First-principles data

Ba2PBr (R-3m, No. 166) was studied in rSCAN, where its formation energy from the elements equals -1.87 eV per atom. Ni4ZrMg (F-43m, No. 216) was studied in HSE06, where its Poisson's ratio from the Hill-averaged bulk and shear moduli equals 0.311, its longitudinal sound speed in the polycrystalline material equals 5.867 km s⁻¹, its S-wave velocity of the polycrystalline material equals 3.074 km s⁻¹ and its θ_D^el equals 434.3 K. CrPt2Sn (Fm-3m) was studied in MACE-MPA-0 (machine-learned potential) (remark: not the ground state), where its min. optical phonon freq. at Γ (imag. as negative) equals 48.67 cm^-1. MgCd3S2Se2 (R3m) was studied in HSE06, where its calculated minimum direct band gap equals 1.302 eV. Within PBEsol, PbB2ZrO6 (R-3, No. 148) is found to have a static ε_r of 22.7. Within HSE06, BeHg3Te4 (I-42m) is found to have a calculated band gap of 0.82 eV. Within PBEsol, BiIn2Au3Co2 (Pmm2, No. 25) (at 4 GPa) is found to have a largest Au–ligand distance in the first coordination shell of 3.412 Å and a dilatation ΔV/V of -3.994 %. RuW5Mo6 (Immm, No. 71) (on the lattice of Ta6W5Ru) was studied in PBEsol, where its density of states within about 0.4 eV of the Fermi energy equals 0.815 states/eV per atom. Fe2SrO6 (P6_3/mcm, No. 193) was studied in N12 (remark: not the ground state), where its bulk modulus B equals 111 GPa. MoCs3O8 (I-42m, No. 121) was studied in r2SCAN, where its strong optical absorption onset E_onset at 10 μm⁻¹ equals 4.463 eV, its optical reflectivity at a wavelength of 589 nm equals 9.110 %, its real part of the complex refractive index at 589 nm equals 1.865, its optical constant k at λ = 589 nm equals 0.000, its real part of the complex refractive index at 193 nm equals 2.017 and its optical constant k at λ = 193 nm equals 0.732. Within rev-vdW-DF2, Sn2CdO2Br2 (C2/m, No. 12) is found to have a formation energy from the elements of -1.28 eV per atom. C6H17AsN2O5 (P-1, No. 2) was studied in r²SCAN+D3(BJ) (remark: doubtful: the cell isn't fully relaxed), where its calculated minimum direct band gap equals 4.543 eV. Within B1WC, InB2N3 (P6_3/m, No. 176) (at 3 GPa) is found to have a calculated band gap of 2.71 eV. BiSn2Sr2 (Cmmm, No. 65) was studied in MACE-MPA-0 (machine-learned potential) (remark: without LO-TO splitting), where its highest optical phonon frequency at Γ equals 152 cm^-1. YAuOTe (Cmme) (on the lattice of YAuOSe) was studied in PBEsol, where its calculated band gap equals 0.00 eV. Within LDA, NiAs-type MgTe is found to have a calculated minimum direct band gap of 1.875 eV. When MgTe (F-43m) is measured, the band gap is 3.6 eV.